First-principles data

FeN [#194] was studied in GGA-PBE, where its calculated band gap equals 0.00 eV.

Within GGA-PBEsol, MoN₂Zr [#164] (+1.5% (0001) biaxial strain) is found to have a strain normal to the (0001) plane of -0.824 %.

Within DFT-LDA, NiO2 [R-3m] (-1.2% biaxial strain in the (0001) plane) is found to have a hole mass (harmonic mean over directions) of 3.266 m_e, an energy relative to the unstrained cell of 4.015 meV/atom and a mean in-plane stress, positive in tension of -5.376 GPa.

ReW₃ [#166] was studied in r2SCAN meta-GGA (remark: doubtful: it includes the strain energy of another functional's geometry), where its energy of formation equals 0.04 eV/atom.

Within DFT-LDA, CePdSn [#216] is found to have a Poisson's ratio (Hill average) of 0.341, a longitudinal speed of sound in a polycrystal of 4.165 km/s, a transverse speed of sound in a polycrystal of 2.045 km/s and an elastic Debye temperature of 238.2 K.

HfTiC2 [P4/mmm] was studied in MACE-MPA-0 (machine-learned potential), where its bulk modulus equals 245 GPa.

As₂Cd₃InP [#187] was studied in GGA-PBE, where its density equals 5.808 g/cm³, its mean distance to the nearest neighbour equals 2.693 Å, its lattice constant a equals 4.304 Å, its lattice constant c equals 11.28 Å and its mean distance from the Cd site to its first shell of neighbours equals 2.673 Å.

Within HSE06 hybrid DFT, Ba₂HfO₆Pb [#225] (in the Ba₂PbTiO₆ lattice) is found to have a calculated band gap of 4.67 eV.

ReTe₄W [#6] was studied in optB88-vdW, where its density of states within about 0.4 eV of the Fermi level equals 0.488 states/eV per atom.

Co₃GePtSi₃ [#146] was studied in GGA-PBEsol, where its density of states within about 0.2 eV of the Fermi level equals 0.460 states/eV per atom.

Cd₅S₄Se [#8] was studied in r2SCAN+D3(BJ), where its calculated band gap equals 1.41 eV.

Within GGA-PBEsol, Cd₃Pt₃Sn₂ [#6] (+1% uniaxial strain parallel to [001]) is found to have a longest distance from Sn to its first shell of neighbours of 2.940 Å and a mean transverse strain of -0.316 %.

α-Ga₂O₃ (-1% uniaxial strain parallel to [0001]) was studied in GGA-PBEsol, where its hole mass (harmonic mean over directions) equals 1.408 m_e, its energy relative to the unstrained cell equals 0.941 meV/atom and its uniaxial stress, positive in tension equals -2.790 GPa.

Experimentally, unstrained CSi (F-43m) has a volume of 10.35 Å³/atom (diffraction). zinc-blende CSi (+2.4% uniaxial strain parallel to [001]) was studied in RPBE, where its volume equals 10.8 Å³/atom.

CGePb₂ [#156] was studied in PBE+D3(BJ) (remark: doubtful: it includes the strain energy of another functional's geometry), where its energy of formation equals 1.01 eV/atom.

Within MACE-MPA-0+D3(BJ) (machine-learned potential), Cu₂GaInS₄ [#82] (-1.5% (001) biaxial strain, out-of-plane dimension fixed) is found to have an energy relative to the unstrained cell of 4.664 meV/atom and a mean in-plane stress, positive in tension of -2.609 GPa.